{"formula": "MgBe₃Se₄", "sg": "P-43m, no. 215", "xc": "HSE06", "average volume per atom [Å³ per atom]": 19.2}
{"formula": "V₆RuCo", "sg": "Pm-3, no. 200", "case": "-0.5% uniaxial strain along [001]", "xc": "r²SCAN", "average volume per atom [Å³ per atom]": 12.9}
{"formula": "PtAgF₆", "sg": "R-3, no. 148", "case": "started as P-1", "xc": "r²SCAN", "average volume per atom [Å³ per atom]": 13.6}
{"formula": "V₂Re₂C₃", "sg": "C2/m, no. 12", "xc": "PET-OMat-S (machine-learned potential)", "average volume per atom [Å³ per atom]": 10.3}
{"formula": "Fe₈S₄TeSe₃", "sg": "I4mm, no. 107", "case": "+3.6% uniaxial strain along [100]", "xc": "r2SCAN+D3(BJ)", "average volume per atom [Å³ per atom]": 17.5}
{"formula": "Au₃AsO₆", "sg": "Cmmm, no. 65", "xc": "SevenNet-l3i5 (machine-learned potential)", "average volume per atom [Å³ per atom]": 13.6}
{"formula": "SbGa₃Se₄Te₂", "sg": "Cm, no. 8", "case": "+0.8% uniaxial strain along [100]", "xc": "r²SCAN", "average volume per atom [Å³ per atom]": 30.0}
{"formula": "WMoSe4", "sg": "Cmm2", "xc": "rev-vdW-DF2", "average volume per atom [Å³ per atom]": 20.9}
{"formula": "Li3PO4", "sg": "Pnma", "case": "+1% biaxial strain in the (010) plane", "xc": "r²SCAN", "average volume per atom [Å³ per atom]": 9.9, "experimental value": "unstrained Li3PO4 (Pnma): volume 9.93 Å³/atom (diffraction)"}
{"formula": "Mn₂Ni₃AlS₈", "sg": "R-3m, no. 166", "xc": "r2SCAN+rVV10", "average volume per atom [Å³ per atom]": 16.8}
{"formula": "V₃Co₄Ge₄", "sg": "Immm, no. 71", "xc": "PBEsol", "average volume per atom [Å³ per atom]": 12.8}
{"formula": "Y2CoRu2", "sg": "Immm", "xc": "r2SCAN+rVV10", "average volume per atom [Å³ per atom]": 19.3}